Calculated properties

Calculations on CuSbS2 (copper antimony disulfide) (P3m1) with r²SCAN yield a formation energy from the elements of -0.23 eV per atom. As measured, CuSbS2 (Pnma) has a formation enthalpy of -127 kJ/mol, or -0.329 eV per atom (at 298 K, by electromotive force measurements). With HSE, we obtain for Mg15Zn4O19 (C2/m) a formation energy from the elements of -2.51 eV per atom.